Calculated properties

Po3Se (space group Im-3m)
functional: HSE06
volume: 33 Å³/atom

YHI2 (space group R3m)
functional: r2SCAN+D3(BJ)
volume: 27 Å³/atom

Cs2CdGeO4 (space group I-4)
functional: PBEsol
volume: 19 Å³/atom

Au4Cu2Li3 (space group C2/m)
functional: vdW-DF3-opt1
volume: 15 Å³/atom

Ba2AgB2S6 (space group C2/m)
functional: WC
volume: 22 Å³/atom

Ti8Ru6CuAg (space group Fmm2)
functional: PBEsol
volume: 14 Å³/atom

SrZn2Sb2O8 (space group P-3)
functional: PBEsol
volume: 17 Å³/atom

Mo6CoRh (space group Pm-3)
functional: r2SCAN
volume: 15 Å³/atom

Mn2FeRuNi2Ga2 (space group P-4m2)
functional: SevenNet-0 (machine-learned potential)
volume: 13 Å³/atom

SrZn2In (space group R3m)
functional: r2SCAN+SOC
volume: 25 Å³/atom

In5AlAsP5 (space group R3)
functional: PET-OMAD-S (machine-learned potential)
volume: 25 Å³/atom

Fe2Co3 (space group R-3m)
functional: PBEsol
remark: not the ground state
volume: 11 Å³/atom

HfTiCrSi2 (space group Cmmm)
functional: LDA
volume: 14 Å³/atom

Yb4H4Br3Cl (space group I4mm)
functional: PBEsol
volume: 18 Å³/atom

AuInTe2 (space group I-42m)
functional: PBEsol
volume: 33 Å³/atom

Ge2SnSiO8 (space group Imm2)
functional: PBEsol
volume: 10 Å³/atom

ZnCdN12 (space group P1)
functional: HSE06
volume: 16 Å³/atom

Pb2Sn4Zn2SeS7 (space group P1)
functional: PBEsol
volume: 24 Å³/atom

MgCdSn8Te10 (space group P4/m)
functional: r2SCAN
volume: 31 Å³/atom

Ga6PSb5 (space group C2)
functional: HSE06
volume: 27 Å³/atom

A15 Nb3Ge (space group Pm-3n)
functional: PBEsol
volume: 17 Å³/atom
expt.: volume = 17.25 Å³/atom (diffraction)

Zr2TiC2 (space group C2/m)
functional: r2SCAN
volume: 15 Å³/atom

Nb6WMo5 (space group Immm)
functional: r2SCAN
volume: 17 Å³/atom

FePdNi (space group I4mm)
functional: PET-OMat-S (machine-learned potential)
volume: 13 Å³/atom

Sr8SnPbO12 (space group R-3)
functional: optPBE-vdW
volume: 16 Å³/atom

Y3CuZn2 (space group P4/mmm)
functional: vdW-DF3-opt1
volume: 21 Å³/atom

Ti4AgZn (space group P4/mmm)
functional: AM05
volume: 16 Å³/atom

CaScPt2Ga2 (space group P-3m1)
functional: PBEsol
volume: 19 Å³/atom

V12Ga2NiPd (space group Fm-3)
functional: PBEsol
volume: 13 Å³/atom

CaZnGe (space group P-62m)
functional: r2SCAN
volume: 20 Å³/atom

Ti3FeIr2 (space group P4/mmm)
functional: PET-OMat-S (machine-learned potential)
volume: 14 Å³/atom

BiSbSe3 (space group Cm)
functional: r2SCAN+D3(BJ)
volume: 29 Å³/atom